Computed values

Task: estimate the SevenNet-l3i5 (machine-learned potential) result for CoCuSn (I4mm) (at 8 GPa).
Answer: cell volume per atom 13.6 Å³/atom

Task: estimate the HSE06 result for AgCuIn5 (I4mm).
Answer: cell volume per atom 22.3 Å³/atom

Q: What does PET-OMat-S (machine-learned potential) give for Ag2MgSeSnTe3 (Cm)?
A: The cell volume per atom is 32.8 Å³/atom.

Task: estimate the HSE06 result for NaIn4I5 (R-3m) (+1.2% biaxial strain in the (0001) plane).
Answer: cell volume per atom 42.1 Å³/atom

Task: estimate the PBEsol result for Cd4HgS4Te (Cm).
Answer: cell volume per atom 26.6 Å³/atom

Task: estimate the TM result for Cr3Mo5 (Im-3m).
Answer: cell volume per atom 14.1 Å³/atom

Q: What does vdW-DF3-opt2 give for zinc-blende beryllium sulfide (F-43m) (+2% biaxial strain in the (001) plane)?
A: The cell volume per atom is 14.7 Å³/atom.

Q: What does PET-OMat-S (machine-learned potential) give for Au2FeGeSe4 (Pmn21) (remark: not the ground state; doubtful: it relaxed to a cell whose proportions differ from the given one's by over 8%)?
A: The cell volume per atom is 26.4 Å³/atom.

Task: estimate the SevenNet-0 (machine-learned potential) result for W8Al (Immm).
Answer: cell volume per atom 16.1 Å³/atom

Task: estimate the r2SCAN result for B4PuRu (Cmmm) (remark: not the ground state).
Answer: cell volume per atom 10.3 Å³/atom

Task: estimate the HISS result for HfPdPtAl (F-43m).
Answer: cell volume per atom 16.3 Å³/atom

Task: estimate the PBEsol result for trirutile copper(II) tantalate.
Answer: cell volume per atom 11.3 Å³/atom

Task: estimate the PET-OMAD-S (machine-learned potential) result for Ba2InTe4 (P2_1/m).
Answer: cell volume per atom 36.7 Å³/atom

Q: What does PET-OMat-S (machine-learned potential) give for Al3NbRu2 (P4/mmm)?
A: The cell volume per atom is 14.7 Å³/atom.

Q: What does PBEsol give for cubic O4SnW?
A: The cell volume per atom is 16.1 Å³/atom.
Experiment gives O4SnW (Pnna) a volume of 13.65 Å³/atom (diffraction).

Q: What does r2SCAN give for Al4Bi4Ga3In3P6 (Cm)?
A: The cell volume per atom is 26.3 Å³/atom.

Q: What does PBEsol give for HgMn6Se7 (I-4m2)?
A: The cell volume per atom is 25.1 Å³/atom.

Q: What does mBEEF give for CoSrZn3 (Pm-3m) (at 15 GPa)?
A: The cell volume per atom is 17.0 Å³/atom.

Task: estimate the HSE06 result for Fe2Mn3Ni (P3m1).
Answer: cell volume per atom 14.5 Å³/atom

Task: estimate the LDA result for β-mercury sulfide (-1.2% uniaxial strain along [111]).
Answer: cell volume per atom 24.2 Å³/atom
When unstrained HgS (F-43m) is measured, the volume is 25.05 Å³/atom (diffraction).

Q: What does SevenNet-0 (machine-learned potential) give for BaCu4Se3 (Cmcm)?
A: The cell volume per atom is 20.4 Å³/atom.

Q: What does EAM (force field) give for CuPtNi2Al2 (Amm2)?
A: The cell volume per atom is 13.2 Å³/atom.

Q: What does HSE06 give for Nb3Si (I-4)?
A: The cell volume per atom is 16.9 Å³/atom.
In experiments on Nb3Si (Pm-3m), the volume is 18.79 Å³/atom (diffraction).

Q: What does r2SCAN give for MgLa2HfO6 (R-3)?
A: The cell volume per atom is 13.0 Å³/atom.

Task: estimate the r2SCAN result for L12 Fe3Pt (Pm-3m) (+0.5% biaxial strain in the (111) plane).
Answer: cell volume per atom 13.0 Å³/atom
In experiments on unstrained Fe3Pt (Pm-3m), the volume is 14.49 Å³/atom (diffraction).

Task: estimate the PET-OMAD-S (machine-learned potential) result for PtSbSe (P3m1).
Answer: cell volume per atom 21.6 Å³/atom

Task: estimate the PBEsol result for Co2Cu3Pt2 (I4mm).
Answer: cell volume per atom 12.3 Å³/atom

Q: What does HSE06 give for Hf2Ni4Si4Zr (Immm) (+2% uniaxial strain along [001])?
A: The cell volume per atom is 14.1 Å³/atom.

Q: What does PBEsol give for Mn3Co4Al (Fmmm)?
A: The cell volume per atom is 11.1 Å³/atom.

Task: estimate the r2SCAN result for Cd3S3SeSn (P4/mmm).
Answer: cell volume per atom 21.9 Å³/atom

Q: What does PET-OMat-S+D3(BJ) (machine-learned potential) give for B3 beryllium selenide?
A: The cell volume per atom is 16.7 Å³/atom.

Task: estimate the PBEsol result for F6NiSb (R-3) (at 4.5 GPa).
Answer: cell volume per atom 12.2 Å³/atom